Calculated properties

At the DFT-PBE level, CaScGa intermetallic (I4/mmm) shows a net magnetization of 0.00 μB per atom. At the DFT-r2SCAN level, tantalum tungsten boride (TaWB₆) (R3m) shows a volume per atom of 9.4 Å³/atom. According to DFT-r2SCAN, CsThAu₄ intermetallic (R3m) has a volume per atom of 30.7 Å³/atom. At the a hybrid's calculation of manganese's light (HSE06 ΔSCF on r2SCAN+U's structure, scaled to measurement) level, CdCsP₃O₉ (Pnma) shows a Mn²⁺ emission energy of 2.30 eV. According to rev-vdW-DF2, titanium telluride (TiTe₃) (P2₁/m) has a mass per unit volume of 6.64 g/cm3, an energy relative to competing phases of 27 meV atom⁻¹ and a density of states at the Fermi level of 0.40 per eV per atom. At the r2SCANh level, actinium zinc titanium oxide (Ac₂ZnTiO₆) (Fm3̄m) shows a calculated bandgap of 4.28 eV. According to DFT-r2SCAN, Li2PtAs (F-43m) has a mass per unit volume of 8.62 g/cm3, an energy relative to competing phases of 55 meV atom⁻¹, an E_coh per atom of 3.63 eV/atom and a density of states at the Fermi level of 0.33 per eV per atom. According to r2SCAN, Ga-doped Si with a doping level of 10^19.8 cm⁻³ and a growth temperature of 1200 °C has a log10 p (cm^-3) of 19.80 and a supersaturation expressed as a chemical potential difference of -0.358 eV. According to HSE06+D3, hafnium chloride (HfCl₂) (R3̄m) has a net magnetization of 0.00 μB per atom. At the DFT-HSE06 level, perovskite SnCdO₃ shows a calculated lowest direct bandgap of 2.64 eV. In the lab, SnCdO3 (Pnma) shows a band gap of 3.0 eV (powder). At the r2SCAN+rVV10 level, Ba₂SiSe₄ (P2₁/m) shows a net magnetization of 0.00 μB per atom. According to r2SCAN with independent particles and G0W0's gap, lithium calcium oxide (Li₂CaO₂) (P3̄m1) (gap: G0W0, wavelength: 193, thickness: 500) has a polarization anisotropy of the absorption onset of 0.08 eV, an absorption coefficient at 193 nm of 0.00 per μm, a photovoltaic efficiency limit for an absorber thickness of 500 nm of 0.0 %, an electronic contribution to the relative permittivity at the independent-particle level of 2.84 and an Abbe coefficient of 58.9. According to r2SCAN+rVV10, the (001) surface plane of thorium iridium telluride (ThIrTe) (P4/nmm) has an E_surf of 0.34 J m-2. At the DFT-r2SCAN level, Pr3Cu4Ge4 (Immm) shows a volume per atom of 19.1 Å³/atom. According to DFT-r2SCAN, MgTi3C2 (P63/mmc) has a volume per atom of 13.7 Å³/atom. At the DFT-r2SCAN level, the (112) surface plane of palladium platinum tin phosphide (PdPt₄SnP) (P4/mmm) shows a vacuum work function of 5.04 eV.